DFT results

With PBEsol, we obtain for BaPtGa (P-6m2) a density of states N(E) averaged over approximately EF ± 0.2 eV of 0.721 states/eV per atom, a mean Fermi velocity ⟨vF⟩ of 4.459 10⁵ m/s, a Hill shear modulus of 11.86 GPa, a Young's modulus E in the Hill approximation of 33.43 GPa, a C11 of 100.5 GPa and a C12 of 85.42 GPa.

With r2SCAN, we obtain for AgAu5Zn2 (I4/mmm) a density of states N(E) averaged over approximately EF ± 0.2 eV of 0.300 states/eV per atom.

With r2SCAN+SOC, we obtain for WTi₂VC₄ (R3m) a density of states N(E) averaged over approximately EF ± 0.2 eV of 0.410 states/eV per atom.

Calculations on ScZr₃Ga₂ (P4̄m2) with MS0 yield a density of states N(E) averaged over approximately EF ± 0.2 eV of 0.735 states/eV per atom.

With r2SCAN, we obtain for TiWCr2 (Fm-3m) a density of states N(E) averaged over approximately EF ± 0.2 eV of 1.054 states/eV per atom, a mean Fermi velocity ⟨vF⟩ of 4.139 10⁵ m/s, a Hill shear modulus of 62.66 GPa, a Young's modulus E in the Hill approximation of 172.9 GPa, a C11 of 383.1 GPa and a C12 of 167.1 GPa.

With r2SCAN+SOC, we obtain for Ti₃Zn₂In (P4/mmm) a density of states N(E) averaged over approximately EF ± 0.2 eV of 1.010 states/eV per atom.

Calculations on Hf₂InC (hafnium indium carbide) (R3m) with r2SCAN yield a density of states N(E) averaged over approximately EF ± 0.2 eV of 0.228 states/eV per atom, a mean Fermi velocity ⟨vF⟩ of 6.623 10⁵ m/s, an orientationally averaged unscreened plasma frequency of 3.986 eV, a basal-plane Drude plasma energy ħω_p of 4.779 eV, a Drude ħω_p (c-axis component) of 1.407 eV and a (ρλ)_avg over directions of 23.15 10⁻¹⁶ Ω m².

With HSEsol, we obtain for ω-niobium metal (P6/mmm) (-1.5% uniaxial deformation along [11̄00]) a density of states N(E) averaged over approximately EF ± 0.2 eV of 0.803 states/eV per atom, a mean Fermi velocity ⟨vF⟩ of 5.436 10⁵ m/s, a total energy per atom referenced to zero strain of 2.383 meV atom⁻¹ and a stress along the uniaxial loading direction (positive for tension) of -3.078 GPa.

Calculations on Pd₂Tl₃ (P3̄m1) with r2SCAN yield a density of states N(E) averaged over approximately EF ± 0.2 eV of 0.288 states/eV per atom.

Calculations on MoAlSi (P3₂12) (keeping the TaAlSi lattice) with LDA yield a density of states N(E) averaged over approximately EF ± 0.2 eV of 0.592 states/eV per atom.

Calculations on ZrTaSn (P4/nmm) with HSE06 yield a density of states N(E) averaged over approximately EF ± 0.2 eV of 0.387 states/eV per atom.

With PBEsol, we obtain for AgGaSe₂ (silver gallium diselenide) (P3m1) a density of states N(E) averaged over approximately EF ± 0.2 eV of 0.229 states/eV per atom and a mean Fermi velocity ⟨vF⟩ of 2.224 10⁵ m/s.

Calculations on Rh₂Ni₃ (Immm) (-1% isotropic strain within the (100) plane) with r2SCAN+rVV10 yield a density of states N(E) averaged over approximately EF ± 0.2 eV of 0.972 states/eV per atom, a spin polarisation in the vicinity of the Fermi level of -62.69 % and a largest on-site spin moment of 0.952 μB.

With SOGGA, we obtain for Ti₂V₃C₄ (C2/m) (at p = 12 GPa) a density of states N(E) averaged over approximately EF ± 0.2 eV of 0.390 states/eV per atom.

Calculations on MnPd₈ (I4/mmm) with r2SCAN+rVV10 yield a density of states N(E) averaged over approximately EF ± 0.2 eV of 0.875 states/eV per atom, a spin polarisation in the vicinity of the Fermi level of -25.73 % and a largest on-site spin moment of 4.240 μB.

With rev-vdW-DF2, we obtain for TiGeSi (Cmmm) (keeping the WGeSi lattice) a density of states N(E) averaged over approximately EF ± 0.2 eV of 0.847 states/eV per atom.

With rev-vdW-DF2, we obtain for Ti₂NiSi (P4/mmm) a density of states N(E) averaged over approximately EF ± 0.2 eV of 1.116 states/eV per atom and a mean Fermi velocity ⟨vF⟩ of 2.712 10⁵ m/s.

Measurements on CoPt (P4/mmm) find an ordered moment of 1.7 μB (for Co, on a powder). Calculations on fct CoPt with r2SCAN yield a density of states N(E) averaged over approximately EF ± 0.2 eV of 0.756 states/eV per atom, a mean Fermi velocity ⟨vF⟩ of 4.587 10⁵ m/s, a spin polarisation in the vicinity of the Fermi level of -61.31 % and a largest on-site spin moment of 2.159 μB.

With PBEsol, we obtain for W3Ge (P4/mmm) (on the lattice of V3Ge) a density of states N(E) averaged over approximately EF ± 0.2 eV of 0.657 states/eV per atom, a mean Fermi velocity ⟨vF⟩ of 5.467 10⁵ m/s, an orientationally averaged unscreened plasma frequency of 7.381 eV, a basal-plane Drude plasma energy ħω_p of 7.306 eV, a Drude ħω_p (c-axis component) of 7.529 eV and a (ρλ)_avg over directions of 6.104 10⁻¹⁶ Ω m².

Calculations on Sr₂PdCuN (P4/mmm) with r2SCAN yield a density of states N(E) averaged over approximately EF ± 0.2 eV of 0.196 states/eV per atom.

With HSE03, we obtain for In₂Ga₂N₃As (Pmm2) (+2.4% isotropic strain within the (010) plane) a density of states N(E) averaged over approximately EF ± 0.2 eV of 0.085 states/eV per atom, a total energy per atom referenced to zero strain of 12.86 meV atom⁻¹ and a half-trace of the in-plane stress tensor (compression negative) of 5.307 GPa.

Calculations on HfTi₂WN₄ (Pmm2) with r2SCAN yield a density of states N(E) averaged over approximately EF ± 0.2 eV of 0.405 states/eV per atom.

With HSE06, we obtain for MoNiGa (I4mm) a density of states N(E) averaged over approximately EF ± 0.2 eV of 0.427 states/eV per atom, a mean Fermi velocity ⟨vF⟩ of 5.682 10⁵ m/s, a Hill shear modulus of 83.77 GPa, a Young's modulus E in the Hill approximation of 221.7 GPa, a C11 of 317.7 GPa and a C12 of 144.7 GPa.

Experimentally, unstrained Ta (Im-3m) has a plasma energy of 6.2 eV. With LAK, we obtain for alpha-tantalum metal (+1% uniaxial deformation along [001]) a density of states N(E) averaged over approximately EF ± 0.2 eV of 1.271 states/eV per atom, a mean Fermi velocity ⟨vF⟩ of 5.794 10⁵ m/s, an orientationally averaged unscreened plasma frequency of 8.037 eV, a basal-plane Drude plasma energy ħω_p of 8.094 eV, a Drude ħω_p (c-axis component) of 7.924 eV and a (ρλ)_avg over directions of 4.858 10⁻¹⁶ Ω m².

Calculations on FeNi₄ (Immm) (+1.5% isotropic strain within the (100) plane) with AM05 yield a density of states N(E) averaged over approximately EF ± 0.2 eV of 1.243 states/eV per atom, a spin polarisation in the vicinity of the Fermi level of -73.34 % and a largest on-site spin moment of 2.711 μB.

With r2SCAN, we obtain for Zr3Cu4Ge2 (P-62m) a density of states N(E) averaged over approximately EF ± 0.2 eV of 0.344 states/eV per atom.

Calculations on MgPt₂Al (I4/mmm) with AM05+SOC yield a density of states N(E) averaged over approximately EF ± 0.2 eV of 0.261 states/eV per atom and a mean Fermi velocity ⟨vF⟩ of 8.888 10⁵ m/s.

Calculations on Ba₂CuO₃ (Immm) (+1.5% biaxial (001) strain at constant perpendicular cell length) with r2SCAN yield a density of states N(E) averaged over approximately EF ± 0.2 eV of 0.116 states/eV per atom, a total energy per atom referenced to zero strain of 4.606 meV atom⁻¹ and a half-trace of the in-plane stress tensor (compression negative) of 2.772 GPa.

With LAK, we obtain for VMnAl (I4mm) a density of states N(E) averaged over approximately EF ± 0.2 eV of 0.847 states/eV per atom and a mean Fermi velocity ⟨vF⟩ of 2.666 10⁵ m/s.

Calculations on Hg₂B (P3̄m1) with OFR2 yield a density of states N(E) averaged over approximately EF ± 0.2 eV of 0.337 states/eV per atom.

With LDA (VWN), we obtain for V₄CrMn (P4/mmm) a density of states N(E) averaged over approximately EF ± 0.2 eV of 0.849 states/eV per atom.

Calculations on TiWCu (P4/nmm) with HISS+SOC yield a density of states N(E) averaged over approximately EF ± 0.2 eV of 0.378 states/eV per atom.